Relaxed structures from a DFT study of interstitial Pt in SrTiO3 (Pm-3m)

They can include metastable forms and reference structures, such as a clean host or a free molecule. Learned potentials proposed many of the starting structures, and made any amorphous part.

A periodic cell (O36PtSr12Ti12, charge +4, atomic moments summing to 1.8 μB), relaxed in r2SCAN with forces of up to 0.17 eV/Å left:
61
Lattice="3.9067 7.8133 3.9067 3.9067 3.9067 -7.8133 -3.9067 7.8133 -3.9067" pbc="T T T"
O 1.935 11.714 -9.764
Ti 1.96 13.772 -9.666
Ti 1.94 9.649 -9.649
Sr 3.863 7.776 -7.808
O -1.895 9.745 -7.824
O 1.867 9.774 -7.816
Sr -0.037 11.74 -7.844
O 1.959 13.678 -7.822
Sr 3.873 15.639 -7.8
O 3.894 9.741 -5.98
Ti -1.977 9.873 -5.995
O 3.92 5.81 -5.903
Ti 1.933 5.854 -5.871
O 2.014 7.809 -5.898
Ti 1.958 9.805 -5.867
O 1.976 11.72 -5.875
O 5.753 11.716 -5.93
O 0.008 13.616 -5.873
Ti 1.935 13.668 -5.87
O 3.871 13.721 -5.857
Ti 5.792 13.668 -5.909
O 1.9 15.619 -5.857
O 3.892 17.585 -5.946
O -0.042 5.901 -5.83
O -0.012 9.749 -5.787
Sr 0.008 3.932 -3.93
O 2.006 5.83 -3.904
O -1.939 5.863 -3.899
Pt -1.965 7.809 -3.906
Sr 0.653 7.833 -3.896
Sr 3.967 7.817 -3.903
O 5.71 9.726 -3.919
O -1.996 9.757 -3.924
O 2.072 9.797 -3.906
Sr -0.004 11.694 -3.938
Sr 3.815 11.704 -3.93
Sr 7.128 11.686 -3.939
O 1.919 13.664 -3.909
O 5.779 13.692 -3.921
Sr 3.906 15.595 -3.893
Ti 1.907 13.564 -2.069
O 1.927 3.896 -1.959
O -0.014 9.716 -2.031
Ti 5.816 9.716 -1.967
O -1.945 11.712 -1.975
O 1.946 15.623 -1.952
Ti 1.984 5.848 -1.926
O -0.016 5.888 -1.946
O 2.031 7.804 -1.9
Ti 1.983 9.769 -1.905
O 1.918 11.718 -1.942
O 5.775 11.717 -1.928
O -0.015 13.714 -1.889
O 3.889 9.784 -1.846
O 2.001 5.812 -0.012
Sr 0.009 7.811 -0.01
Sr 3.864 7.804 -0.009
O 1.875 9.802 -0.001
Ti 1.887 5.842 1.884
O 3.897 9.726 1.931
O 1.954 11.717 1.947

A periodic cell (O36PtSr12Ti12, charge +2), relaxed in r2SCAN with forces of up to 0.14 eV/Å left:
61
Lattice="3.9067 7.8133 3.9067 3.9067 3.9067 -7.8133 -3.9067 7.8133 -3.9067" pbc="T T T"
Ti 1.954 9.69 -9.713
O 1.895 11.708 -9.683
Ti 1.961 13.711 -9.728
Sr -0.037 11.726 -7.872
Sr 3.857 7.741 -7.822
Sr 0.003 7.794 -7.785
O -1.895 9.756 -7.809
O 1.87 9.757 -7.831
O 1.992 13.707 -7.828
Sr 3.882 15.66 -7.821
O 3.905 9.672 -6.015
Ti 1.932 5.848 -5.877
O 3.912 5.868 -5.872
O 1.966 7.808 -5.903
Ti -1.983 9.832 -5.944
Ti 1.953 9.8 -5.898
O 2.062 11.72 -5.89
O 5.688 11.725 -5.916
O 0.008 13.533 -5.913
Ti 1.941 13.664 -5.88
Ti 5.798 13.676 -5.91
O 3.862 17.522 -5.936
O 0.017 9.814 -5.804
O 3.863 13.803 -5.816
O 1.806 15.618 -5.844
Sr 7.147 11.667 -3.961
Sr 0.015 3.961 -3.921
O 1.986 5.837 -3.909
Pt -1.969 7.814 -3.896
Sr 0.637 7.848 -3.882
Sr 3.972 7.798 -3.933
O 5.674 9.738 -3.908
O -2.002 9.838 -3.93
O 2.1 9.793 -3.916
Sr -0.003 11.666 -3.93
Sr 3.811 11.714 -3.924
O 1.881 13.65 -3.906
O 5.802 13.685 -3.924
O 1.874 3.891 -1.975
O 0.005 9.673 -2.047
Ti 5.829 9.713 -1.952
O 1.858 11.728 -1.969
Ti 1.91 13.619 -2.025
O 3.879 13.652 -1.965
O 1.983 15.629 -2.012
O -1.905 3.913 -1.944
Ti 1.988 5.841 -1.937
O 0.008 5.917 -1.925
O 2.087 7.802 -1.915
Ti 1.989 9.791 -1.915
O -1.892 11.709 -1.95
O 5.827 11.714 -1.926
O -0.04 13.759 -1.877
O 3.877 9.855 -1.806
O 2.035 5.817 -0.017
Sr 0.001 7.808 -0.049
Sr 3.879 7.804 0.017
O 1.829 9.808 -0.004
O 1.972 13.602 0.004
Ti 1.89 5.817 1.878
O 3.867 9.7 1.895

A periodic cell (O36PtSr12Ti12, charge +3, atomic moments summing to 0.9 μB), relaxed in r2SCAN with forces of up to 0.12 eV/Å left:
61
Lattice="3.9067 7.8133 3.9067 3.9067 3.9067 -7.8133 -3.9067 7.8133 -3.9067" pbc="T T T"
O 1.963 7.804 -9.75
Ti 1.941 9.646 -9.693
Ti 1.958 13.771 -9.711
Sr 3.866 7.759 -7.812
O -1.925 9.734 -7.803
O 1.896 9.784 -7.835
Sr -0.038 11.736 -7.843
O 1.948 13.672 -7.834
Sr 3.875 15.655 -7.801
O 3.903 9.725 -5.98
O 3.917 5.801 -5.906
Ti 1.934 5.855 -5.87
O 2.014 7.806 -5.909
Ti 5.795 9.749 -5.924
Ti 1.952 9.804 -5.888
Ti -1.984 9.877 -5.948
O 2 11.719 -5.874
O 5.739 11.718 -5.93
O 0.011 13.595 -5.865
Ti 1.934 13.669 -5.871
O 3.869 13.742 -5.868
Ti 5.796 13.665 -5.907
O 1.879 15.619 -5.859
O 3.872 17.583 -5.904
O -0.036 5.911 -5.827
O -1.96 7.815 -5.841
O 0.007 9.75 -5.829
Sr 0.002 3.949 -3.924
O 2.017 5.844 -3.906
Pt -1.969 7.809 -3.908
Sr 0.645 7.837 -3.897
Sr 3.969 7.816 -3.906
O 5.712 9.732 -3.911
O -1.973 9.838 -3.929
O 2.073 9.791 -3.914
Sr -0.004 11.678 -3.937
Sr 3.812 11.706 -3.925
Sr 7.139 11.685 -3.935
O 1.93 13.668 -3.899
O 5.768 13.678 -3.921
Sr 3.907 15.6 -3.894
O 1.917 3.904 -1.984
O -1.973 7.801 -1.973
O -0.006 9.695 -2.014
O -1.93 11.717 -1.95
O 1.904 11.712 -1.969
Ti 1.911 13.565 -2.026
O 0 5.895 -1.941
Ti 1.977 5.853 -1.925
O 2.045 7.802 -1.899
Ti 5.822 9.72 -1.943
Ti 1.983 9.769 -1.909
O 5.774 11.718 -1.917
O -0.02 13.735 -1.906
O 3.882 9.798 -1.845
O 2.004 5.805 -0.011
Sr -0.002 7.814 -0.016
Sr 3.873 7.8 -0.003
O 1.873 9.808 -0.003
O 1.946 13.593 0.012
O 3.88 9.72 1.927

A periodic cell (O78PtSr26Ti26, charge +4, atomic moments summing to 1.8 μB), relaxed in r2SCAN:
131
Lattice="11.72 3.9067 0 0 11.72 -3.9067 3.9067 0 11.72" pbc="T T T"
O 0.005 5.873 -1.952
O 1.96 7.812 -1.95
O 3.893 9.804 -1.961
Ti 9.778 9.751 -1.955
O 11.724 13.689 -2.015
O 5.814 7.814 -1.934
Ti 5.909 9.732 -1.936
O 7.83 9.713 -1.924
O 1.944 11.72 -1.942
O 5.943 11.713 -1.903
O 9.757 11.714 -1.948
Ti 9.739 13.64 -1.903
Ti 1.956 9.66 -1.825
O 7.814 13.677 -1.839
O 1.934 1.949 -0.002
Sr 3.938 3.928 0.01
Sr 7.702 3.924 0.006
Sr 11.039 3.898 -0.001
O 1.953 5.849 -0.007
O 5.862 5.849 0.004
O 9.684 5.896 -0.004
Sr 3.933 7.782 0.034
Sr 7.816 7.798 0.013
Sr 11.675 7.822 0.009
O 1.914 9.775 0.007
O 5.863 9.75 0.003
O 9.774 9.758 0.003
Sr 3.94 11.718 0.007
Sr 7.821 11.699 0.006
Sr 11.683 11.686 0.039
O 9.838 13.646 0.01
O 3.901 1.922 1.896
O 1.956 3.909 1.946
O 11.729 5.839 1.938
Ti 1.94 5.91 1.947
O 3.902 5.855 1.949
O 1.95 7.816 1.932
O 3.902 9.771 1.918
Ti 5.852 9.762 1.908
Ti 9.755 9.771 1.941
O 7.808 13.672 1.9
Ti 5.898 1.991 1.984
O 5.858 3.906 1.965
O 9.696 3.909 2.006
Ti 5.847 5.88 1.971
O 7.796 5.886 1.985
Ti 9.728 5.895 2
O 5.841 7.816 1.965
O 9.773 7.813 1.96
Ti 1.948 9.785 1.998
O 7.805 9.756 1.964
O 11.719 9.757 1.956
O 5.861 11.717 1.95
O 9.765 11.717 1.976
Ti 9.765 13.675 1.954
O 11.722 13.674 2.008
Ti 1.957 2.076 2.078
O 1.979 1.948 3.913
O 5.792 1.971 3.914
Sr 3.929 3.944 3.93
Sr 7.824 3.922 3.914
Sr 11.676 3.913 3.927
O 1.965 5.86 3.895
O 5.845 5.857 3.919
O 9.771 5.883 3.912
Sr 3.881 7.773 3.883
Sr 7.826 7.788 3.89
Sr 11.701 7.837 3.925
O 9.758 9.743 3.903
O 5.834 9.771 3.901
Sr 3.87 11.719 3.899
Sr 7.853 11.712 3.886
Sr 11.707 11.704 3.901
O 9.695 13.702 3.897
O 13.741 13.655 3.9
Ti 5.853 9.641 5.737
O 11.719 13.671 5.746
Ti 5.86 1.928 5.815
O 9.767 3.91 5.839
O 11.725 5.87 5.849
O 13.69 7.809 5.848
Ti 9.801 9.732 5.812
O 11.734 9.739 5.829
Ti 13.683 9.744 5.843
O 9.838 11.719 5.807
O 13.676 11.72 5.849
Ti 13.633 13.636 5.829
Ti 9.79 13.707 5.808
O 3.908 1.946 5.895
O 5.859 3.901 5.884
O 13.669 3.908 5.862
Ti 5.867 5.804 5.868
O 3.909 5.864 5.865
O 7.811 5.867 5.857
Ti 9.772 5.855 5.874
Ti 13.677 5.861 5.903
O 5.855 7.808 5.867
O 9.757 7.813 5.855
O 3.912 9.799 5.92
O 7.803 9.788 5.878
O 5.869 11.72 5.854
O 5.897 1.941 7.807
Sr 3.875 3.937 7.781
Sr 7.843 3.941 7.775
Sr 11.71 3.928 7.808
O 5.857 5.871 7.821
O 9.755 5.867 7.811
O 13.669 5.876 7.811
Sr 3.871 7.791 7.803
Sr 7.854 7.804 7.804
Sr 11.711 7.827 7.8
O 9.847 9.732 7.818
O 5.879 9.767 7.816
O 13.668 9.776 7.811
Pt 5.861 11.718 7.815
Sr 8.493 11.731 7.813
Sr 11.828 11.702 7.805
O 13.541 13.646 7.813
O 9.898 13.702 7.815
Ti 5.854 2.06 9.637
O 13.59 3.914 9.716
O 11.701 5.914 9.738
Ti 13.619 5.895 9.747
O 13.719 7.812 9.749
O 3.921 1.916 9.775
O 7.809 1.937 9.829
O 5.853 3.907 9.764
O 9.775 3.913 9.761
O 7.805 5.847 9.767
Ti 5.857 5.861 9.768
Ti 9.747 5.874 9.77

A periodic cell (O78PtSr26Ti26, charge +2), relaxed in r2SCAN:
131
Lattice="11.72 3.9067 0 0 11.72 -3.9067 3.9067 0 11.72" pbc="T T T"
Ti 9.778 9.757 -1.952
O 11.702 13.661 -2.006
O 1.994 7.821 -1.924
O 5.787 7.816 -1.929
Ti 1.962 9.706 -1.876
Ti 5.902 9.739 -1.921
O 7.832 9.683 -1.936
O 3.915 9.828 -1.938
O 11.726 9.818 -1.93
O 1.915 11.725 -1.872
O 5.975 11.717 -1.909
O 9.716 11.718 -1.94
Ti 9.745 13.644 -1.907
O 7.812 13.711 -1.829
O 1.925 2.035 0.001
Sr 3.922 3.905 0.009
Sr 7.715 3.928 0.01
Sr 11.064 3.903 -0.008
O 1.972 5.839 -0.002
O 5.848 5.853 0.006
O 9.692 5.906 0
Sr 3.919 7.799 0.023
Sr 7.817 7.805 0.018
Sr 11.688 7.802 0.01
O 1.911 9.763 0.001
O 5.89 9.762 0.013
O 9.759 9.764 0.007
Sr 3.928 11.723 -0.014
Sr 7.821 11.709 0.012
Sr 11.703 11.704 0.024
O 9.828 13.654 0.017
O 3.922 1.907 1.901
Ti 1.943 5.893 1.948
O 1.931 7.816 1.937
O 11.722 9.74 1.939
O 3.904 9.754 1.911
Ti 5.854 9.773 1.937
Ti 9.759 9.776 1.946
O 1.974 11.725 1.947
O 7.808 13.656 1.908
Ti 1.958 2.034 2.024
Ti 5.895 1.995 1.996
O 1.986 3.906 1.972
O 5.838 3.913 1.966
O 9.711 3.918 2.005
O 3.902 5.885 1.965
Ti 5.85 5.884 1.97
O 7.791 5.875 1.972
Ti 9.735 5.9 1.997
O 11.708 5.88 1.965
O 5.861 7.822 1.963
O 9.738 7.825 1.966
Ti 1.949 9.783 1.971
O 7.807 9.793 1.991
O 5.837 11.724 1.965
O 9.79 11.724 1.975
Ti 9.766 13.68 1.956
O 11.724 13.702 2.006
O 1.996 1.97 3.907
O 5.794 1.972 3.925
Sr 3.92 3.937 3.923
Sr 7.82 3.929 3.917
Sr 11.688 3.915 3.897
O 1.954 5.867 3.9
O 5.857 5.861 3.919
O 9.739 5.887 3.916
Sr 3.892 7.789 3.891
Sr 7.814 7.808 3.904
Sr 11.716 7.825 3.913
O 5.817 9.764 3.912
O 9.794 9.751 3.904
Sr 3.885 11.725 3.922
Sr 7.842 11.72 3.919
Sr 11.712 11.706 3.898
O 9.704 13.706 3.897
O 13.739 13.666 3.894
O 11.721 13.649 5.742
Ti 5.861 1.941 5.844
O 9.741 3.915 5.845
O 11.725 5.846 5.828
O 5.826 7.823 5.847
Ti 5.853 9.691 5.791
Ti 9.795 9.736 5.82
Ti 13.683 9.749 5.848
O 11.741 9.762 5.847
O 5.897 11.725 5.792
O 9.824 11.722 5.812
Ti 13.639 13.64 5.82
Ti 9.786 13.712 5.815
O 3.908 1.975 5.908
O 5.881 3.912 5.884
O 3.91 5.846 5.853
Ti 5.865 5.831 5.87
O 7.809 5.897 5.878
Ti 9.771 5.861 5.872
Ti 13.679 5.86 5.876
O 9.793 7.814 5.855
O 13.671 7.815 5.857
O 3.89 9.824 5.919
O 7.826 9.759 5.854
O 13.694 11.725 5.852
O 5.9 1.963 7.819
Sr 3.892 3.93 7.794
Sr 7.825 3.933 7.794
Sr 11.713 3.927 7.804
O 5.839 5.893 7.821
O 9.772 5.873 7.812
O 13.642 5.877 7.806
Sr 3.89 7.823 7.809
Sr 7.841 7.834 7.808
Sr 11.714 7.83 7.799
O 5.887 9.697 7.818
O 9.84 9.732 7.82
O 13.685 9.786 7.815
Pt 5.86 11.726 7.82
Sr 8.468 11.733 7.824
Sr 11.818 11.707 7.805
O 9.904 13.705 7.817
O 13.535 13.652 7.817
Ti 5.847 2.024 9.693
O 5.818 3.911 9.741
O 13.559 3.923 9.726
O 7.807 5.818 9.749
Ti 13.631 5.898 9.737
O 13.744 7.823 9.748
O 3.897 1.904 9.758
O 7.829 1.978 9.825
O 9.816 3.921 9.761
Ti 5.86 5.866 9.77
Ti 9.754 5.877 9.77
O 11.701 5.954 9.754

A periodic cell (O78PtSr26Ti26, charge +3, atomic moments summing to 0.9 μB), relaxed in r2SCAN:
131
Lattice="11.72 3.9067 0 0 11.72 -3.9067 3.9067 0 11.72" pbc="T T T"
O 0.012 5.879 -1.955
O 3.908 9.821 -1.95
Ti 9.782 9.751 -1.955
O 1.943 11.72 -1.962
O 9.758 11.713 -1.952
O 11.72 13.697 -1.987
O 1.972 7.809 -1.912
O 5.807 7.814 -1.939
Ti 1.963 9.658 -1.865
Ti 5.909 9.735 -1.923
O 7.838 9.702 -1.918
O 5.96 11.712 -1.899
Ti 9.745 13.642 -1.904
O 7.818 13.682 -1.852
O 1.946 2.026 -0.001
Sr 3.938 3.908 0.008
Sr 7.707 3.92 0.005
Sr 11.051 3.903 -0.007
O 1.953 5.818 -0.007
O 5.873 5.857 0.004
O 9.683 5.892 -0.005
Sr 3.936 7.791 0.032
Sr 7.823 7.797 0.014
Sr 11.682 7.803 0.011
O 5.875 9.741 0.011
O 1.933 9.794 -0.005
O 9.783 9.763 0.004
Sr 3.942 11.719 0.003
Sr 7.826 11.702 0.01
Sr 11.691 11.695 0.032
O 9.816 13.642 0.013
O 3.916 1.906 1.923
O 11.723 5.836 1.95
Ti 1.947 5.912 1.945
O 3.906 5.862 1.941
O 1.951 7.816 1.91
O 3.909 9.766 1.928
Ti 5.859 9.763 1.932
Ti 9.764 9.771 1.943
O 5.861 11.717 1.941
O 7.812 13.668 1.925
Ti 5.899 1.99 1.994
Ti 1.961 2.078 2.033
O 1.969 3.911 1.977
O 5.856 3.906 1.957
O 9.698 3.91 2.003
Ti 5.852 5.877 1.971
O 7.798 5.885 1.989
Ti 9.736 5.893 1.999
O 5.849 7.816 1.982
O 9.774 7.814 1.956
Ti 1.951 9.789 1.975
O 7.814 9.76 1.968
O 11.727 9.754 1.955
O 9.774 11.716 1.979
Ti 9.769 13.675 1.954
O 11.727 13.677 1.983
O 1.975 1.931 3.901
O 5.819 1.982 3.923
Sr 3.929 3.934 3.927
Sr 7.826 3.917 3.915
Sr 11.683 3.915 3.916
O 5.843 5.838 3.919
O 1.977 5.879 3.894
O 9.763 5.886 3.913
Sr 3.89 7.784 3.885
Sr 7.826 7.796 3.895
Sr 11.711 7.829 3.918
O 9.776 9.74 3.901
O 5.847 9.79 3.912
Sr 3.875 11.718 3.901
Sr 7.855 11.711 3.897
Sr 11.714 11.709 3.899
O 13.722 13.644 3.89
O 9.725 13.705 3.894
Ti 5.865 1.926 5.837
O 9.766 3.91 5.835
O 11.726 5.866 5.845
O 5.853 7.807 5.834
O 13.693 7.81 5.832
Ti 5.858 9.639 5.777
Ti 9.802 9.734 5.814
O 11.743 9.741 5.824
Ti 13.687 9.747 5.843
O 9.846 11.718 5.809
Ti 13.64 13.637 5.819
Ti 9.792 13.705 5.809
O 11.724 13.666 5.759
O 1.957 0.001 5.87
O 3.911 1.951 5.884
O 5.867 3.901 5.907
Ti 5.868 5.803 5.87
O 3.914 5.857 5.871
O 7.812 5.87 5.858
Ti 9.772 5.856 5.872
Ti 13.68 5.862 5.877
O 9.766 7.813 5.858
O 3.907 9.814 5.891
O 7.82 9.792 5.864
O 5.879 11.717 5.875
O 13.688 11.72 5.856
O 5.885 1.919 7.819
Sr 3.881 3.928 7.783
Sr 7.843 3.931 7.782
Sr 11.714 3.926 7.803
O 5.865 5.9 7.821
O 9.755 5.861 7.81
O 13.667 5.886 7.801
Sr 3.88 7.812 7.805
Sr 7.855 7.823 7.803
Sr 11.714 7.828 7.798
O 5.877 9.688 7.815
O 9.858 9.735 7.819
O 13.667 9.768 7.81
Pt 5.864 11.717 7.816
Sr 8.491 11.725 7.818
Sr 11.831 11.706 7.806
O 13.557 13.649 7.812
O 9.892 13.698 7.815
Ti 5.853 2.06 9.679
O 5.848 3.908 9.726
O 13.583 3.915 9.712
O 11.703 5.924 9.73
Ti 13.627 5.893 9.734
O 3.913 1.898 9.765
O 7.823 1.929 9.801
O 9.783 3.913 9.765
O 7.807 5.839 9.77
Ti 5.861 5.861 9.768
Ti 9.752 5.874 9.769
O 13.735 7.812 9.752

A periodic cell (O36PtSr12Ti12, charge +4, net moment 2 μB), relaxed in HSE06:
61
Lattice="3.9067 7.8133 3.9067 3.9067 3.9067 -7.8133 -3.9067 7.8133 -3.9067" pbc="T T T"
Ti 1.947 9.626 -9.627
Ti 1.958 13.796 -9.649
Sr -0.038 11.748 -7.864
Sr 3.859 7.758 -7.795
O -1.917 9.746 -7.819
O 1.89 9.776 -7.821
O 1.947 13.675 -7.824
Sr 3.876 15.658 -7.795
O 3.902 9.744 -5.966
Ti -1.988 9.895 -6.015
O 3.925 5.819 -5.901
Ti 1.932 5.853 -5.871
O 2.006 7.808 -5.896
Ti 1.946 9.811 -5.856
O 1.982 11.72 -5.872
O 5.757 11.718 -5.929
O 0.006 13.616 -5.861
Ti 1.932 13.666 -5.868
O 3.874 13.722 -5.871
Ti 5.79 13.664 -5.905
O 1.896 15.617 -5.859
O 3.891 17.573 -5.921
O -0.043 5.893 -5.83
O -1.966 7.812 -5.82
O -0.008 9.761 -5.811
Sr 0.013 3.949 -3.942
O 2.007 5.835 -3.901
O -1.956 5.898 -3.902
Pt -1.97 7.808 -3.911
Sr 0.668 7.834 -3.895
Sr 3.955 7.832 -3.899
O -1.977 9.719 -3.923
O 5.724 9.723 -3.916
O 2.059 9.8 -3.908
Sr -0.007 11.676 -3.942
Sr 3.824 11.688 -3.932
Sr 7.116 11.685 -3.937
O 1.933 13.662 -3.909
O 5.779 13.688 -3.922
Sr 3.908 15.587 -3.873
Ti 1.909 13.54 -2.085
O 1.93 3.897 -1.957
O -1.966 7.805 -2.002
O -0.018 9.728 -2.005
Ti 5.826 9.708 -1.975
O -1.951 11.71 -1.977
O -0.018 5.878 -1.945
Ti 1.981 5.856 -1.929
O 2.026 7.804 -1.899
Ti 1.984 9.762 -1.89
O 3.883 9.78 -1.86
O 1.925 11.72 -1.941
O 5.782 11.717 -1.93
O -0.007 13.703 -1.915
O 1.989 5.817 -0.013
Sr 0.006 7.811 -0.015
Sr 3.864 7.805 -0.003
O 1.889 9.8 0
Ti 1.883 5.852 1.87
O 3.9 9.737 1.931
O 1.951 11.718 1.945

A periodic cell (O36PtSr12Ti12, charge +3, net moment 1 μB), relaxed in HSE06 with forces of up to 0.20 eV/Å left:
61
Lattice="3.9067 7.8133 3.9067 3.9067 3.9067 -7.8133 -3.9067 7.8133 -3.9067" pbc="T T T"
O 1.957 7.81 -9.748
Ti 1.947 9.63 -9.685
Ti 1.955 13.787 -9.7
Sr -0.037 11.745 -7.862
Sr 3.862 7.746 -7.799
O 1.907 9.79 -7.839
O 1.943 13.666 -7.833
Sr 3.873 15.669 -7.798
O 3.908 9.731 -5.97
Ti -1.992 9.891 -5.957
O 3.913 5.82 -5.894
Ti 1.932 5.854 -5.869
O 2.001 7.808 -5.907
Ti 1.945 9.809 -5.889
O 1.997 11.719 -5.872
O 5.75 11.719 -5.927
O 0.008 13.602 -5.859
Ti 1.932 13.667 -5.869
O 3.872 13.734 -5.874
Ti 5.794 13.662 -5.909
O 1.883 15.617 -5.861
O 3.87 17.568 -5.89
O -0.031 5.891 -5.838
O -1.961 7.814 -5.819
O 0.012 9.765 -5.843
Sr 0.007 3.963 -3.938
O 2.007 5.849 -3.902
Pt -1.974 7.808 -3.91
Sr 0.656 7.839 -3.901
Sr 3.967 7.828 -3.905
O 5.726 9.734 -3.911
O -1.967 9.818 -3.926
O 2.059 9.788 -3.913
Sr -0.001 11.666 -3.939
Sr 3.81 11.694 -3.925
Sr 7.132 11.682 -3.931
O 1.936 13.672 -3.898
O 5.779 13.672 -3.923
Sr 3.905 15.59 -3.875
O 1.972 17.543 -3.894
O 1.924 3.899 -1.985
O -1.971 7.802 -2.001
O -0.005 9.714 -1.992
O -1.939 11.713 -1.952
O 1.913 11.717 -1.966
Ti 1.912 13.548 -2.036
O 0.001 5.881 -1.94
Ti 1.974 5.859 -1.924
O 2.035 7.804 -1.9
Ti 5.827 9.713 -1.942
Ti 1.984 9.767 -1.898
O 3.879 9.791 -1.856
O 5.788 11.714 -1.92
O -0.021 13.716 -1.927
O 1.992 5.805 -0.014
Sr -0.007 7.814 -0.022
Sr 3.877 7.801 0.005
O 1.887 9.81 0
O 1.942 13.612 0.008
Ti 1.883 5.848 1.879
O 3.881 9.734 1.926

A periodic cell (O36PtSr12Ti12, charge +2), relaxed in HSE06 with forces of up to 0.17 eV/Å left:
61
Lattice="3.9067 7.8133 3.9067 3.9067 3.9067 -7.8133 -3.9067 7.8133 -3.9067" pbc="T T T"
Ti 1.963 9.682 -9.703
O 1.918 11.71 -9.713
Ti 1.953 13.72 -9.72
Sr -0.032 11.731 -7.878
Sr 3.863 7.742 -7.815
Sr -0.003 7.788 -7.778
O -1.932 9.765 -7.804
O 1.9 9.758 -7.837
O 1.954 13.7 -7.829
Sr 3.88 15.669 -7.822
O 3.909 9.707 -5.98
Ti -1.993 9.837 -5.951
Ti 1.932 5.851 -5.877
O 3.905 5.853 -5.886
O 1.979 7.808 -5.897
Ti 1.94 9.803 -5.894
O 2.029 11.718 -5.895
O 5.729 11.726 -5.921
O 0.007 13.573 -5.874
Ti 1.941 13.664 -5.877
Ti 5.798 13.678 -5.914
O 3.867 13.765 -5.86
O 3.854 17.539 -5.903
O 0.021 9.794 -5.834
O 1.845 15.62 -5.838
Sr 7.16 11.678 -3.956
Sr 0.012 3.964 -3.933
O 1.998 5.842 -3.905
Pt -1.973 7.811 -3.91
Sr 0.626 7.841 -3.885
Sr 3.966 7.814 -3.921
O 5.715 9.729 -3.906
O -1.977 9.82 -3.926
O 2.067 9.795 -3.919
Sr -0.003 11.662 -3.926
Sr 3.814 11.704 -3.921
O 1.922 13.642 -3.904
O 5.788 13.681 -3.922
O 1.907 3.887 -1.976
O 0.002 9.713 -2.006
Ti 5.841 9.71 -1.953
O -1.93 11.704 -1.955
O 1.9 11.729 -1.965
Ti 1.915 13.614 -2.027
O 1.958 15.628 -2.013
O -1.939 3.916 -1.946
Ti 1.988 5.838 -1.936
O 0.004 5.882 -1.937
O 2.051 7.799 -1.91
Ti 1.991 9.791 -1.909
O 5.809 11.72 -1.935
O -0.033 13.719 -1.919
O 3.883 13.675 -1.941
O 3.873 9.819 -1.848
O 2 5.808 -0.016
Sr 0.002 7.811 -0.048
Sr 3.876 7.802 0.018
O 1.874 9.809 -0.001
O 1.947 13.616 0.004
Ti 1.884 5.82 1.873
O 3.869 9.732 1.92

A periodic cell (O36PtSr12Ti12, charge +1, net moment 1 μB), relaxed in HSE06 with forces of up to 0.19 eV/Å left:
61
Lattice="3.9067 7.8133 3.9067 3.9067 3.9067 -7.8133 -3.9067 7.8133 -3.9067" pbc="T T T"
Ti 1.947 9.744 -9.73
Ti 1.946 13.67 -9.726
O 1.926 11.714 -9.47
Sr 3.863 7.75 -7.829
O 1.882 9.649 -7.826
Sr -0.041 11.726 -7.84
O 1.964 13.803 -7.811
Sr 3.88 15.673 -7.829
O 3.903 9.696 -5.987
O 2.031 11.702 -5.974
O 3.909 5.841 -5.879
Ti 1.936 5.854 -5.872
O 1.989 7.791 -5.86
Ti 5.8 9.709 -5.918
Ti -1.98 9.779 -5.923
Ti 1.958 9.792 -5.925
O 5.716 11.722 -5.897
O 0.007 13.567 -5.89
Ti 1.937 13.667 -5.873
Ti 5.803 13.707 -5.912
O 3.866 17.554 -5.921
O 0.01 9.782 -5.82
O 3.869 13.769 -5.85
O 1.845 15.633 -5.767
Sr 7.157 11.677 -3.961
O 1.994 2.06 -3.915
Sr 0.011 3.959 -3.915
O 1.98 5.824 -3.911
Pt -1.97 7.808 -3.917
Sr 0.63 7.845 -3.875
Sr 3.968 7.809 -3.913
O 5.717 9.712 -3.908
O 2.067 9.811 -3.925
O -1.988 9.867 -3.923
Sr -0.005 11.662 -3.915
Sr 3.812 11.713 -3.926
O 1.913 13.534 -3.928
O 5.804 13.698 -3.92
Sr 3.915 15.61 -3.905
O 1.951 15.625 -2.269
O -1.922 3.909 -1.965
O 1.891 3.895 -1.961
O 0.004 9.699 -2.014
O -1.922 11.712 -1.967
O 1.893 11.719 -1.96
O 5.797 11.73 -1.973
Ti 1.926 13.665 -2.021
O 3.878 13.683 -1.954
Ti 1.978 5.815 -1.927
O 0.001 5.908 -1.936
O 2.067 7.801 -1.936
Ti 5.822 9.728 -1.915
Ti 1.981 9.812 -1.921
O -0.032 13.731 -1.913
O 3.88 9.827 -1.846
O 2.003 5.831 -0.016
Sr 0.023 7.817 -0.034
Sr 3.853 7.798 0.01
O 1.873 9.786 -0.003
O 1.958 13.563 -0.005
O 3.876 9.709 1.915
